crystal  symmetry  case  method  remark  work function [eV]  experimental value
rock-salt scandium monoantimonide (110)  Fm3̄m  film thickness 10.2 Å  DFT (LDA)  -  4.47  -
GeNi₂Si  -  film with its surfaces parallel to the (010) planes, ~12 Å thick, indexed on the ordered crystal's axes, outermost Ge replaced by Ta  DFT-r2SCAN  -  4.47  -
Bi₂Ca (001)  Cmcm  film thickness 6.8 Å  DFT-PBEsol  -  3.95  -
AsSbSnZn (112̄0)  R3m  film thickness 6.4 Å  DFT-PBEsol  -  4.89  -
WRuO4  Cmmm  (100) surface, 6.8 Å film  RPBE  -  5.45  -
trigonal Te  P3121  (0001) surface, 8.0 Å film  DFT-PBEsol  -  4.96  Te (trigonal, P3121): work function 4.69 eV (ceramic, ultraviolet photoelectron spectroscopy)
Co3Se4  -  (001) film, about 11 Å thick, with Te for the outermost Se  DFT (LDA)  -  4.84  -
CHf₂N (010)  C2/m  film thickness 6.5 Å  rev-vdW-DF2  -  3.64  -
ScCd3  P63/mmc  (0001) surface, 4.8 Å film  DFT-r2SCAN  -  4.06  -
BiClInP  R3m  2D sheet, 3-layer slab  DFT (LDA)  doubtful  5.79  -
O₄TiW (100)  I4̄m2  film thickness 5.9 Å  DFT-PBE  -  4.34  -
YNi2Ge2  I4/mmm  (100) surface, 4.1 Å film  DFT-PBE  -  4.28  -
iron monoantimonide (FeSb)  P6₃/mmc  (101̄0) slab, film thickness 13.7 Å  DFT-PBE  -  4.38  -
C₂NbTa (110)  P4/mmm  film thickness 4.4 Å  DFT-r2SCAN  -  3.25  -
orthorhombic dicobalt phosphide (001)  -  film thickness 13.1 Å  DFT-PBEsol  -  4.97  -
BiSbTe₃  -  substitutional manganese impurity at the bismuth site in a sheet, 1 of 4 replaced  DFT-PBEsol  doubtful  4.55  -